Simulation summary

A sheet of Sn4GeS5Se5 (Cm) (2 layers) was studied in HSE06+D3, where its cleavage energy equals 0.23 J/m2.
Ta16Cu2Au2Al3Ga (I422) was studied in DFT (PBEsol), where its density of states within about 0.4 eV of the Fermi energy equals 0.688 states/eV per atom and its mixing enthalpy with respect to P422 Ta8CuAuGa2 and P422 Ta8CuAuAl2 equals -5.180 meV/atom.
A (0001) slab of Sc2Hf2Co3 (R-3m) (14.0 Å thick) was studied in DFT (PBEsol), where its work function Φ equals 2.98 eV.
Within HSE06 hybrid DFT, Cu substituting for Cd in CdIn2O4 (I41/amd) (1 in 4) (remark: doubtful: it includes the strain energy of another functional's geometry) is found to have a substitution energy of 1.95 eV.
A (100) slab of Pd5Au (C2/m) (9.0 Å thick) was studied in DFT (PBEsol), where its surface formation energy equals 1.57 J/m2.
Within r2SCAN meta-GGA, BaMgGe (Pnma) is found to have a ρ_calc of 4.564 g/cc, a mean nearest-neighbour distance of 3.031 Å, a unit-cell edge length a of 8.222 Å, a b-axis length of 4.780 Å and an average distance from Ge to its 4 nearest neighbors of 2.926 Å. As measured, BaMgGe (anti-PbFCl type, P4/nmm) has a density of 4.56 g/cm³ (from cell volume, X-ray).
Within HSE06 hybrid DFT, a (001) slab of calcium metagermanate perovskite (Pnma) (7.9 Å thick) is found to have a calculated bandgap of 3.17 eV.
Within r2SCAN meta-GGA, N substituting for O (1-fold site) in SrFeCr2O8 (P-3) (1 in 24) is found to have a density of states within about 0.4 eV of the Fermi energy of 0.184 states/eV per atom, a spin polarization ratio near the Fermi energy of -98.46 %, a cell spin magnetic moment of 13 μB and a largest atomic spin magnetic moment of 3.777 μB.
Within SOGGA, neutral V_{Sb} in SrAuSbSe3 (P2_1/m) (24-atom host supercell) is found to have a density of states within about 0.4 eV of the Fermi energy of 0.352 states/eV per atom.
Sr4TeS3 (Pm-3m) was studied in DFT (PBEsol), where its longitudinal sound velocity v_l (polycrystalline) equals 4.613 km s⁻¹, its transverse elastic wave velocity in the polycrystal equals 2.713 km s⁻¹ and its elastic Debye temperature θ_D equals 290.4 K.
Within r2SCAN meta-GGA, a (110) slab of NbAs2 (niobium diarsenide) (C2/m) (9.3 Å thick) is found to have a work function Φ of 5.08 eV.
An atomically thin sheet of MgSn3O4 (C2/m) (1-layer slab) was studied in r2SCAN meta-GGA, where its ionization potential (IP) equals 5.27 eV.
Within MACE-MPA-0 (machine-learned potential), neutral V_{Gd} in GdPd2O4 (I4_1/a) (28-atom supercell, elemental reference states) is found to have a formation enthalpy of 11.23 eV.
HfRuGa5 (P4/mmm) was studied in DFT (PBEsol), where its density of states within about 0.4 eV of the Fermi energy equals 0.361 states/eV per atom.
Within r2SCAN meta-GGA, neutral V_{Co} (next to 5 Hf and 3 Zr) in Hf3ZrCo4 (R-3m) (32-atom host supercell) is found to have a density of states within about 0.4 eV of the Fermi energy of 0.500 states/eV per atom, a spin polarization ratio near the Fermi energy of 56.92 %, a cell spin magnetic moment of 13.09 μB and a largest atomic spin magnetic moment of 1.473 μB.
Within TM, a neutral Sr interstitial in Sr4Bi2Sb (I-42d) (28-atom cell) is found to have a density of states within about 0.4 eV of the Fermi energy of 0.543 states/eV per atom.
Within PET-OMAD-S (machine-learned potential), TiCu2Al (P63/mmc) is found to have an average volume per atom of 13.7 Å^3/atom. Experiment gives TiCu2Al (Fm-3m) a volume of 13.66 Å³/atom (diffraction).
A sheet of MgSc2Br6 (C2/m) (3 layers) was studied in r2SCAN+D3(BJ), where its density of states within about 0.2 eV of the Fermi energy equals 0.642 states/eV per atom.
Within DFT (PBEsol), Cs2BaCd2Te4 (C2/m) is found to have a ΔH_f of -0.98 eV atom⁻¹.
Within DFT (PBEsol), neutral H_{i} in TlMnVBr6 (P312) (27-atom supercell, elemental reference states) is found to have a formation enthalpy of 0.79 eV.
Pb_{Sn} in CrSnO2 (P6_3/mmc) (substitution level 1/8) was studied in r2SCAN meta-GGA, where its substitution energy equals 0.27 eV.
Within TM, ZrNb3Al2C2 (P3m1) is found to have a density of states within about 0.2 eV of the Fermi energy of 0.395 states/eV per atom.
Within r2SCAN+SOC, Ta2W3 (P4/mmm) is found to have a density of states within about 0.4 eV of the Fermi energy of 0.593 states/eV per atom.
Within r2SCAN meta-GGA, Si_{Al} in Zr2V3Al (R-3m) (substitution level 1/4) is found to have a substitution energy of -1.11 eV.